Computed values

r²SCAN+rVV10 predicts that orthorhombic CdP2 has a ΔE_f of -0.2 eV/atom.
r²SCAN predicts that GaZrF7 (space group #4) has a ΔE_f of -3.5 eV/atom.
When SnO2 (tetragonal, P42/mnm) is measured, the formation enthalpy is -580.7 kJ/mol, or -2.006 eV/atom (298 K). r²SCAN predicts that SnO2 (space group Fd-3m) has a ΔE_f of -1.6 eV/atom.
Experimentally, Pt2Al3 (P-3m1) has a formation enthalpy of -475 kJ/mol, or -0.9846 eV/atom (quoted from the de Boer and Pretorius compilations). r²SCAN gives Pt2Al3 (space group #164) a ΔE_f of -1.1 eV/atom.